Calculated properties

C₆H₆ClN₃ (P2₁/c) / r2SCAN+rVV10 / splitting of the top two valence bands 0.00 eV
BaEu2PtO5 (P-4b2) / r2SCAN meta-GGA / average QTAIM atomic volume of Ba 22.6 Å^3 / average QTAIM atomic volume of Eu 14.7 Å^3 / average QTAIM atomic volume of Pt 18.0 Å^3 / average QTAIM atomic volume of O 12.5 Å^3
Sr₂Mg₃Zn₂ (C2/m) / r2SCAN meta-GGA / E_form -0.15 eV atom⁻¹
Ru2Rh (Cm) / r2SCAN meta-GGA / absorption cross section per particle volume (C_abs/V) for a small sphere immersed in water, 400 to 700 nm 5.7 μm²/μm³ / absorption cross section per particle volume (C_abs/V) for a small sphere immersed in water, 700 to 1350 nm 2.3 μm²/μm³
Pd₁₄SnSb (P4/mmm), tin-119 Mössbauer spectra / r2SCAN meta-GGA / tin isomer shift referenced to SnO₂ or CaSnO₃ 1.46 mm/s / quadrupolar splitting for Sn 0.30 mm/s / Vzz(Sn) -3.63 ×10²¹ V/m² / Sn-site field-gradient asymmetry parameter 0.00
Ca₂Rh₃IrGa₄ (P4̄m2) / r2SCAN meta-GGA / Ir–Ga nearest-neighbor distance 2.47 Å / Rh–Ga nearest-neighbor distance 2.47 Å / Ca–Rh nearest-neighbor distance 3.16 Å
Pt2RhGa (Fmmm) / r2SCAN meta-GGA / density of electronic states at εF 0.63 per eV per atom
C₁₆H₂₀O (P2₁) / HSE06 hybrid DFT / calculated E_gap 4.95 eV
La₃In₂Ga₄ (C2/m) / r2SCAN meta-GGA / per-atom electron population of the occupied In(5p) states 2.1 / occupied In 5p band centre relative to EF -2.22 eV / per-atom electron population of the occupied Ga(4s) states 1.0 / occupied Ga 4s band centre relative to EF -6.63 eV / per-atom electron population of the occupied Ga(4p) states 2.2 / occupied Ga 4p band centre relative to EF -2.25 eV
NdPS (Pnma) / r2SCAN meta-GGA / closest P–P contact distance 2.24 Å / Nd–S nearest-neighbor distance 2.83 Å
Mg13Pt2 (P-1) / r2SCAN meta-GGA / calculated electronic band gap Eg with SOC included 0.00 eV
BaCaMoF₇ (P2₁/c) / r2SCAN+U / Vzz(Ba) 5.32 ×10²¹ V/m² / Ba-site field-gradient asymmetry parameter 0.69 / magnitude of e²qQ/h at the Ba site 30.3 MHz / highest NQR transition frequency for Ba 16.3 MHz / Vzz(Ca) 1.79 ×10²¹ V/m² / Ca-site field-gradient asymmetry parameter 0.67
SrZn₂AlGe (I4mm) / r2SCAN meta-GGA / reflectance trough wavelength 610 nm / reflectivity at the dip 46 %
ThCr₄Al₈ (I4/mmm) / r2SCAN meta-GGA / Drude plasma frequency 2.22 eV / root mean square (RMS) electron velocity on the Fermi surface 2.93 ×10⁵ m/s / ρ0λ product 31.3 ×10⁻¹⁶ Ω m² / minimum plasma energy ħω_p 1.79 eV / maximum plasma energy ħω_p 2.40 eV / ρλ along the most favorable axis 27.2 ×10⁻¹⁶ Ω m²
KEuPSe4 (P21/m) / HSE06 hybrid DFT / calculated E_gap 1.55 eV; vs observed: optical gap = 1.88 eV (at an unstated temperature)
Rb₂TmYTe₄ (P2/m) / r2SCAN+rVV10 / mean Bader effective charge QB of Rb 0.77 e / mean Bader effective charge QB of Tm 1.82 e / mean Bader effective charge QB of Y 1.89 e / mean Bader effective charge QB of Te -1.31 e
Rh₄Ir₃Zn (C2/m) / r2SCAN meta-GGA / real part of the dielectric constant at a wavelength of 633 nm -31 / imaginary part of the relative permittivity at 633 nm 44
Rb₂PbO₂ (P1̄) / r2SCAN+rVV10 / conduction-band effective mass at 13° from [011̄] 0.48 mₑ / conduction-band effective mass at 6° from [011] 1.1 mₑ / mn* at 6° to the bc-plane normal 1.4 mₑ
Fe₂Ni₆Ir (C2/m) / r2SCAN meta-GGA / Vzz(Fe) 1.46 ×10²¹ V/m² / Fe-site field-gradient asymmetry parameter 0.45
FeNi₂Zn (Pmmm) / r2SCAN meta-GGA / Vzz(Fe) 2.14 ×10²¹ V/m² / Fe-site field-gradient asymmetry parameter 0.92 / Vzz(Ni) -1.69 ×10²¹ V/m² / Ni-site field-gradient asymmetry parameter 0.33 / magnitude of e²qQ/h at the Ni site 6.64 MHz / highest NQR transition frequency for Ni 3.38 MHz
Mn₅Ge (Cmmm) / r2SCAN meta-GGA / μ_0M_s 0.33 T / degree of spin polarisation at the Fermi energy -2 %
La₂MgNi₄Si₃ (P4̄m2) / r2SCAN meta-GGA / mean Bader effective charge QB of La 1.48 e / mean Bader effective charge QB of Mg 1.49 e / mean Bader effective charge QB of Ni -0.79 e / mean Bader effective charge QB of Si -0.42 e
SrHf(AsO₄)₂ (C2/m) / r2SCAN meta-GGA / Pugh's ratio B/G 1.51 / longitudinal elastic wave velocity (vl) 4.62 km/s / transverse acoustic velocity 2.74 km/s / Debye sound velocity vD 3.04 km/s / T_Debye 368 K / lower limit of lattice thermal conductivity 0.93 W/(m K)
Y₃Ga₇Al₂ (Cmmm) / r2SCAN meta-GGA / stiffness coefficient c44 44.8 GPa / stiffness coefficient c55 55.0 GPa / stiffness coefficient c66 46.3 GPa
C14H16N2S4 (C2/c) / r2SCAN+rVV10 / E_form -0.01 eV atom⁻¹
CaWO₄ (P2₁/c) / r2SCAN meta-GGA / per-atom electron population of the occupied W(5d) states 3.0 / DOS-weighted average of E − E_VBM over occupied W 5d states -4.09 eV / per-atom electron population of the occupied O(2p) states 5.0 / DOS-weighted average of E − E_VBM over occupied O 2p states -2.17 eV
Nb2PdSn (P21/m) / r2SCAN meta-GGA / per-atom electron population of the occupied Nb(4d) states 4.2 / occupied Nb 4d band centre relative to EF -2.01 eV / per-atom electron population of the occupied Pd(4d) states 9.3 / occupied Pd 4d band centre relative to EF -3.64 eV / per-atom electron population of the occupied Sn(5s) states 1.4 / occupied Sn 5s band centre relative to EF -7.82 eV
Sr₃Ga₂P₄ (Pnnm) / r2SCAN with spin–orbit coupling / r2SCAN Eg w/ SOC 0.80 eV
BaAu₂InSe₄ (I222) / r2SCAN+rVV10 / N(EF) including spin-orbit coupling 0.31 per eV per atom
La₆PtAg₅ (Cmmm) / r2SCAN meta-GGA / average QTAIM atomic volume of La 24.2 Å^3 / average QTAIM atomic volume of Pt 32.3 Å^3 / average QTAIM atomic volume of Ag 29.6 Å^3
Ca₂Au₄Ga₃Sb (P4̄m2) / r2SCAN meta-GGA / Drude plasma frequency 5.24 eV / root mean square (RMS) electron velocity on the Fermi surface 7.06 ×10⁵ m/s / ρ0λ product 13.3 ×10⁻¹⁶ Ω m² / minimum plasma energy ħω_p 3.93 eV / maximum plasma energy ħω_p 5.79 eV / ρλ along the most favorable axis 11.0 ×10⁻¹⁶ Ω m²
Cs₂PCl₆ (Fm3̄m) / r2SCAN+rVV10 shifted to the HSE06 gap / direct absorption coefficient at 589 nm 0.00 per μm / ideal PCE at 0.5 μm absorber thickness (direct transitions only) 5.2 %